Cu2LiNa2FrP2 (space group C2/m, monoclinic), at 3 GPa by PBEsol → calculated band gap 0.27 eV
bcc elemental antimony, at 4 GPa by r²SCAN+SOC → calculated band gap 0.00 eV [observed: Sb (amorphous) at ambient pressure: band gap = 0.1 eV]
VNiO4 (space group Imma, orthorhombic), +2.4% equibiaxial strain in (001), other strain components zero by HSE06 → calculated band gap 1.39 eV
Sn2HfS5Se (space group Cm, monoclinic), at 1.5 GPa by TASK → calculated band gap 1.22 eV
Cr5B3 (space group I4/mcm, tetragonal), at 12 GPa by r²SCAN-L → calculated band gap 0.00 eV [observed: Cr5B3 (I4/mcm) at ambient pressure: band gap = 0 eV (metallic, no gap)]
PS3F (space group Pc, monoclinic), +3.6% equibiaxial strain in (100), other strain components zero by HSE06+D3 → calculated band gap 3.46 eV
RuSb (space group Pnma, orthorhombic), +2.4% equibiaxial strain in (010) by vdW-DF2 → calculated band gap 0.00 eV [observed: unstrained RuSb (Pnma): band gap = 0 eV (a metal, no gap)]
W2TaS2Se4 (space group P3m1, trigonal), at 4 GPa by r2SCAN → calculated band gap 0.00 eV
MgZnO2 (space group C2/m), at 16 GPa by HSE06 → calculated band gap 4.44 eV [observed: Mg0.5Zn0.5O (alloy): band gap = 4.5 eV (film, metastable solid solution)]
stannite Ag2ZnSiSe4 (space group I-42m), -1.5% biaxial strain in the (001) plane by HSE12s → calculated band gap 1.54 eV
hcp Co (space group P63/mmc) by r2SCAN → calculated band gap 0.00 eV [observed: band gap = 0 eV (a metal, no gap)]
NbZr3CN2 (space group Imm2, orthorhombic) by PBEsol → calculated band gap 0.00 eV